Cs₂AgBiCl₆ double perovskite | DFT-PBEsol | theoretical E_g (direct) 2.658 eV
InAl₄P₅ in R3m, under 4.5 GPa pressure | DFT-r2SCAN | min. optical phonon freq. at Γ (imag. as negative) 51.69 1/cm
Ta₂ZrV₂N₅ in P3m1 | DFT-PBEsol | compression modulus 321 GPa
YScCu₂Ge₂ in P3m1 | DFT-r2SCAN | calculated density 6.401 g cm⁻³ | ⟨d_NN⟩ 2.580 Å | unit-cell parameter a 4.177 Å | c 6.975 Å | average distance from the Cu site to its first coordination shell 2.563 Å
V₆AlZn in Amm2 | DFT-PBEsol | min. optical phonon freq. at Γ (imag. as negative) 91.45 1/cm | λ_e-ph 0.592 | electron mean free path (EMFP) at room temperature 1.886 nm
In₂Ga₄TeS₃Se₂ in Cm | rev-vdW-DF2 | electron effective mass 0.25 m0
CSi3 in P-6m2, +0.75% biaxial strain in the (0001) plane | PET-OMat-S (machine-learned potential) | min. optical phonon freq. at Γ (imag. as negative) -31.92 1/cm
TaNb₂S₆H₃ in Cm | r2SCAN+D3(BJ) | theoretical bandgap 1.97 eV
NbAuLi in Cmme, under 12 GPa pressure | WC | theoretical bandgap 0.00 eV
NbZn₂Ga in P4/mmm, -0.75% strain applied along the [100] axis | DFT-PBEsol | DOS near E_F (about ±0.2 eV) 0.214 states/eV per atom | Fermi velocity averaged over the Fermi surface 7.481 10⁵ m/s | energy relative to the unstrained structure 0.543 meV/atom | tension-positive uniaxial stress -1.532 GPa
Mg₂AlTaO₆ in Fm3̄m | DFT-r2SCAN | theoretical bandgap 2.47 eV
TaW₃Ru₂ in Cmm2 | DFT-HSE06 | theoretical bandgap 0.00 eV
Be₂CdZnSe₄ in P3m1 | GAM | electron effective mass 0.15 m0
ZnTe in P6₄22, shear strain of +4.5% between the [0001] and [11̄00] directions | DFT-r2SCAN (remark: without LO-TO splitting) | highest phonon wavenumber at q = 0 (without LO–TO splitting) 200 1/cm; vs measured: unstrained ZnTe (zinc blende, F-43m): highest zone-centre phonon = 177 cm⁻¹ (single crystal, 300 K, off-resonance Raman)
Ti₃Cu₄ in I4/mmm, -0.5% strain applied along the [001] axis | DFT-PBEsol | min. optical phonon freq. at Γ (imag. as negative) 116.2 1/cm
CuGeSbTe in R3m, +1.2% shear strain between [0001] and [11-20] | DFT-r2SCAN | ⟨d_NN⟩ 2.560 Å | distance from copper to the closest atom in its first coordination shell 2.535 Å | longest center-to-vertex distance in the Cu coordination polyhedron 2.553 Å
ErFe₂Si₂ in I4/mmm, biaxially strained by +1% in the (001) plane | MS-B86bl | spin polarisation near the Fermi level -75.99 % | maximum local spin moment 2.637 μ_B
La₄NiAl₃ in Pmm2 | r2SCAN+rVV10 | DOS near E_F (about ±0.2 eV) 0.938 states/eV per atom
InGa₄P₂As₃ in R3m, under 1 GPa pressure | DFT-HSE06 (remark: without LO-TO splitting) | highest phonon wavenumber at q = 0 (without LO–TO splitting) 383 1/cm
TiNbMoIr in F4̄3m | DFT-HSE06 (remark: without LO-TO splitting) | highest phonon wavenumber at q = 0 (without LO–TO splitting) 257 1/cm
V₃GaO₈ in Cm, -3.6% strain applied along the [010] axis | DFT-HSE06 | theoretical bandgap 1.85 eV
Zr₄C₂SbTe in P6̄m2 | DFT-r2SCAN | ρ(300 K) 37.3 μΩ·cm
InAlN₂ in R3m | AM05 | theoretical bandgap 0.59 eV; vs measured: Al0.5In0.5N (alloy, wurtzite, P63mc): optical gap = 2.56 eV (film, sputtered on sapphire, degenerate n-type 10^20-10^21 cm-3, Burstein-Moss shifted)
AgMnAlTe₃ in Cm | DFT-PBEsol (remark: not the ground state) | theoretical bandgap 0.15 eV